Computed values

[PET-OMAD-S (machine-learned potential)] N3NbRuTa (Amm2) (remark: without LO-TO splitting): highest zone-center phonon frequency = 580 cm⁻¹
[DFT (r2SCAN)] GaGeRh2 (Fm-3m) (remark: without LO-TO splitting): highest zone-center phonon frequency = 188 cm⁻¹
[DFT (PBEsol)] Al2CoFe (Fm-3m), at 10 GPa (remark: without LO-TO splitting): highest zone-center phonon frequency = 398 cm⁻¹
[DFT (r2SCAN)] MnO6Ta2 (C2/m), in the MnV2O6 lattice (remark: without LO-TO splitting): highest zone-center phonon frequency = 915 cm⁻¹
[DFT (r2SCAN)] OsCu5 (Cmmm) (remark: without LO-TO splitting): highest zone-center phonon frequency = 245 cm⁻¹
[DFT (PBEsol)] SeZn (R3m) (remark: without LO-TO splitting): highest zone-center phonon frequency = 242 cm⁻¹ [expt.: SeZn (zincblende, F-43m): highest zone-centre phonon 207 cm⁻¹ (Raman scattering)]
[PET-OMat-S (machine-learned potential)] HfNiPtZn (F-43m), +1% biaxial strain parallel to (111) (remark: without LO-TO splitting): highest zone-center phonon frequency = 173 cm⁻¹
[r2SCAN+rVV10] Se6Sn2Ti (C2/m) (remark: without LO-TO splitting): highest zone-center phonon frequency = 270 cm⁻¹
[DFT (LDA)] ZnSnSe (P3m1) (remark: without LO-TO splitting): highest zone-center phonon frequency = 161 cm⁻¹
[DFT (r2SCAN)] thortveitite (O7Sc2Si2) (remark: without LO-TO splitting): highest zone-center phonon frequency = 1160 cm⁻¹
[MACE-MPA-0 (machine-learned potential)] Zr3TiO8 (P-43m) (remark: without LO-TO splitting): highest zone-center phonon frequency = 707 cm⁻¹
[DFT (r2SCAN)] Heusler GaNbNi2 (Fm-3m) (remark: without LO-TO splitting): highest zone-center phonon frequency = 204 cm⁻¹
[PET-OMAD-S (machine-learned potential)] CN2VW2 (C2), at 15 GPa (remark: without LO-TO splitting): highest zone-center phonon frequency = 775 cm⁻¹
[DFT (r2SCAN)] CuMnZn6 (P4/mmm), +2% biaxial strain parallel to (001) (remark: without LO-TO splitting): highest zone-center phonon frequency = 219 cm⁻¹
[DFT (PBEsol)] La3CuGe3 (Imm2), -3% biaxial strain in the (001) plane, other dimensions held (remark: without LO-TO splitting): highest zone-center phonon frequency = 262 cm⁻¹
[DFT (r2SCAN)] Mg4S3Se2Zn (R3m) (remark: without LO-TO splitting): highest zone-center phonon frequency = 402 cm⁻¹
[DFT (PBEsol)] TiVGe (I4/mmm), -0.5% uniaxial strain along [100] (remark: without LO-TO splitting): highest zone-center phonon frequency = 327 cm⁻¹
[DFT (PBEsol)] CuAu-ordered CuInS2 (P-4m2), +3% biaxial strain in the (110) plane (remark: without LO-TO splitting): highest zone-center phonon frequency = 297 cm⁻¹ [expt.: unstrained CuInS2 (I-42d): highest zone-centre phonon 328 cm⁻¹ (infrared spectroscopy)]
[PET-MAD-S 1.6+D3(BJ) (machine-learned potential)] SrRu2O6 (P-31m), -4.5% biaxial strain in the (0001) plane, other dimensions held (remark: without LO-TO splitting): highest zone-center phonon frequency = 669 cm⁻¹ [expt.: unstrained SrRu2O6 (layered hexagonal, Ru honeycomb, P-31m): highest zone-centre phonon 632.5 cm⁻¹ (powder, 300 K, polarized Raman)]
[DFT (PBEsol)] Zr2TiNb6 (Fmmm), at 3 GPa (remark: without LO-TO splitting): highest zone-center phonon frequency = 194 cm⁻¹
[DFT (LDA)] GePRb (R3m) (remark: without LO-TO splitting): highest zone-center phonon frequency = 352 cm⁻¹
[PET-OMAD-S (machine-learned potential)] double perovskite Ba2O6WZn, +3.6% biaxial (110) strain at constant perpendicular cell length (remark: without LO-TO splitting): highest zone-center phonon frequency = 748 cm⁻¹ [expt.: unstrained Ba2O6WZn (Fm-3m): highest zone-centre phonon 822 cm⁻¹ (powder, Raman)]
[DFT (PBEsol)] ferroelectric LiNbO3, sheared by +3.6% between the [0001] and [1-100] axes (remark: without LO-TO splitting): highest zone-center phonon frequency = 877 cm⁻¹ [expt.: unstrained LiNbO3 (R-3): highest zone-centre phonon 738 cm⁻¹ (powder, Raman scattering)]
[DFT (r2SCAN)] 9R-BaRuO3 (R-3m), +1.8% shear strain between [1-100] and [11-20] (remark: without LO-TO splitting): highest zone-center phonon frequency = 645 cm⁻¹ [expt.: unstrained BaRuO3 (9-layer polytype, R-3m): highest zone-centre phonon 625 cm⁻¹ (single crystal, 300 K, Raman scattering)]
[DFT (PBEsol)] BaO6PbW (P312), at 2 GPa (remark: without LO-TO splitting): highest zone-center phonon frequency = 758 cm⁻¹
[vdW-DF2] CuNb2Sb3 (P-4m2), +1.5% axial strain in the [001] direction (remark: without LO-TO splitting): highest zone-center phonon frequency = 181 cm⁻¹
[HSE12s] AlCo2Mn (Fm-3m), -0.8% biaxial strain parallel to (001) (remark: doubtful; without LO-TO splitting): highest zone-center phonon frequency = 275 cm⁻¹
[DFT (PBEsol)] F6SrTi (Fm-3m) (remark: without LO-TO splitting): highest zone-center phonon frequency = 633 cm⁻¹
[optPBE-vdW] rhombohedral graphite (C) (R-3m), at 1.5 GPa (remark: doubtful: the k-mesh, or the interpolation on it, may be too coarse; without LO-TO splitting): highest zone-center phonon frequency = 1548 cm⁻¹ [expt.: C (diamond, Fd-3m) at ambient pressure: highest zone-centre phonon 1332 cm⁻¹ (single crystal, T2g, Raman)]
[hybrid DFT (HSE06)] HfMn4Zr (F-43m) (remark: doubtful; without LO-TO splitting): highest zone-center phonon frequency = 326 cm⁻¹
[hybrid DFT (HSE06)] CuNiP2 (P-3m1) (remark: without LO-TO splitting): highest zone-center phonon frequency = 346 cm⁻¹
[DFT (r2SCAN)] Ga4MnRe3Si4 (I4mm), -1.5% axial strain in the [110] direction (remark: without LO-TO splitting): highest zone-center phonon frequency = 452 cm⁻¹